With r²SCAN, we obtain for BaPtAs2 (space group Cmcm) an average volume per atom of 23.5 Å³ per atom.
With r²SCAN, we obtain for cerium platinum zirconium oxide (Ce6PtZrO15) (space group Fmmm) an average volume per atom of 13.1 Å³ per atom.
Calculations on sodium zirconium carbide (NaZr6C2) (space group R-3m) with r²SCAN yield an average volume per atom of 20.4 Å³ per atom.
With r²SCAN, we obtain for vanadium copper phosphide (VCu7P4) (space group P-43m) an average volume per atom of 13.6 Å³ per atom.
With HSE, we obtain for Sc2Ti2N5H (space group C2) an average volume per atom of 10.3 Å³ per atom.
With HSE, we obtain for GeSiO4 (space group P3121) an average volume per atom of 13.5 Å³ per atom.
Calculations on scandium sesquitelluride (Sc2Te3) (space group R-3m) with r²SCAN yield an average volume per atom of 31.1 Å³ per atom. Measurements on Sc2Te3 (Fddd) find a volume of 29.41 Å³/atom (298 K, diffraction).
With r²SCAN, we obtain for Cu3Pt3Ru4Ir2O24 (space group Cmmm) an average volume per atom of 10.5 Å³ per atom.
With r²SCAN+U, we obtain for geikielite (magnesium titanium trioxide) (space group R-3) an average volume per atom of 10.3 Å³ per atom. Experimentally, MgTiO3 (R-3) has a volume of 10.26 Å³/atom (diffraction).
Calculations on SrLa2Sb5Se4S8 (space group P1) with r²SCAN yield an average volume per atom of 26.6 Å³ per atom.
Calculations on potassium metaniobate (KNbO3) (space group Amm2) with r²SCAN yield an average volume per atom of 13.0 Å³ per atom. Measurements on it find a volume of 12.94 Å³/atom (diffraction).
Calculations on SrLaAlGeO6 (space group R3) with r²SCAN yield an average volume per atom of 11.0 Å³ per atom.